Simulation summary

## trigonal ordered W0.25Mo0.75S1.5Se0.5 (P3m1), under biaxial strain of +1.5% in the (0001) plane
GFN1-xTB (tight binding) results
remark: doubtful: it relaxed to a cell whose proportions differ from the given one's by over 8%
volume per atom: 18 Å³ per atom

## trigonal HfSi3C2Ge2 (P3m1)
DFT (PBE) results
volume per atom: 15 Å³ per atom

## tetragonal GeO2 (I-4m2)
HSE06@PBE results
theoretical smallest direct gap: 5.397 eV
expt.: GeO2 (rutile, P42/mnm): band gap 4.68 eV (10 K, optical absorption)

## cubic GeS (Fm-3m)
LDA+SOC results
volume per atom: 19 Å³ per atom
expt.: GeS (Pnma): volume 20.48 Å³/atom (diffraction)

## Na3Cl2Br (I4/mmm), +3% biaxial strain in the (110) plane, other dimensions held
SevenNet-0 (machine-learned potential) results
remark: without LO-TO splitting
highest optical phonon frequency at Γ: 167 cm^-1

## body-centered cubic Mo
DFT (PBEsol) results
volume per atom: 15 Å³ per atom
expt.: volume 15.59 Å³/atom (diffraction)

## NaSi2N3 (Cmc21), -2.4% uniaxial strain along [010], other dimensions held
DFT (PBEsol) results
⟨dNN⟩: 1.814 Å
d_min(Si–first shell): 1.677 Å
longest Si–X distance (X = first-shell neighbor): 1.759 Å

## orthorhombic ordered NbW0.5Mo0.5Se4 (Pmm2)
DFT-LDA results
remark: doubtful: it includes the strain energy of another functional's geometry
formation energy per atom: -0.8 eV/atom

## tetragonal ordered PbZr0.5Ti0.5O3 (P4mm), under biaxial strain of -1.5% in the (001) plane
DFT (PBEsol) results
strain along the (001) plane normal: 2.761 %

## orthorhombic NiPdSi2 (Pmn21), under biaxial strain of +2% in the (010) plane
LAK results
electronic density of states at the Fermi level N(EF): 0.275 states/eV per atom

## tetragonal CaBa2Cl6 (I4/mmm)
DFT (PBE) results
average electron effective mass: 0.44 m₀

## tetragonal NbScBa2O6 (P4/mmm)
MACE-MPA-0 (machine-learned potential) results
volume per atom: 15 Å³ per atom

## Föppl-structure LiO
PBE0@PBE results
theoretical E_gap: 5.2 eV
expt.: optical gap 3.0 eV (powder, 295 K, UV/Vis diffuse reflectance)

## trigonal ordered MgS0.625Se0.375 (P3m1)
DFT (PBEsol) results
density: 2.577 g/cc
⟨dNN⟩: 2.466 Å
a-axis length: 4.075 Å
c-axis lattice parameter: 26.51 Å
mean Mg-site bond distance (CN = 4): 2.493 Å

## tetragonal ordered Sn0.5Ge0.5O2 (I41/a)
DFT (PBEsol) results
theoretical E_gap: 0.9 eV

## orthorhombic NaTaO3 (Pnma), +1% uniaxial strain along [001]
DFT (PBE) results
strain energy Es: 0.668 meV/atom
applied uniaxial stress (σ > 0 for tension): 2.066 GPa

## trigonal La2O2Se (P-3m1), +1% [0001] uniaxial strain
DFT (PBEsol) results
volume per atom: 20 Å³ per atom
expt.: unstrained La2O2Se (P-3m1): volume 20.44 Å³/atom (diffraction)

## B1 ScN
r2SCAN meta-GGA results
bulk modulus: 215 GPa
expt.: bulk modulus 221 GPa (powder, synchrotron XRD in a diamond anvil cell to 53.9 GPa)

## orthorhombic ordered Mg0.25Cd0.25Zn0.5O (Amm2), [010] axis strained by +1.6%, remaining dimensions unchanged
HSE06@PBE results
theoretical smallest direct gap: 2.255 eV

## tetragonal PbBaCs2Cl6 (P4/mmm), at 6 gigapascals
DFT (PBE) results
hole effective mass (harmonic mean over directions): 0.249 m₀

## beta′-RuNb
PET-MAD-S 1.6 (machine-learned potential) results
ΔE relative to the CsCl-type structure: 0.00 meV/atom

## CdHgZn3Te5 (Cm), +2% uniaxial strain along [001]
Stillinger-Weber (force field) results
volume per atom: 31 Å³ per atom

## spinel V2LiO4, (001) biaxial strain, ε∥ = +1.5%, ε⊥ = 0
r2SCAN meta-GGA results
density of states N(E) averaged over approximately EF ± 0.4 eV: 0.359 states/eV per atom
spin polarisation of the electronic states near the Fermi level: 95.82 %
largest atomic spin magnetic moment: 1.436 Bohr magnetons
strain energy Es: 3.765 meV/atom
mean biaxial stress (tension positive): 4.654 GPa

## 3R graphite (C), input structure in space group C2/m
rev-vdW-DF2 results
Hill shear modulus: 115.8 GPa
Young's modulus (Voigt–Reuss–Hill average): 279.5 GPa
relative energy vs. the P63/mmc polymorph: 0.15 meV/atom
ν (Hill average): 0.207
expt.: C (cubic, Fd-3m): Poisson's ratio 0.0704 (298 K); C (diamond, Fd-3m): shear modulus 540 GPa (298 K, polycrystalline average), Young's modulus 1140 GPa (indenter)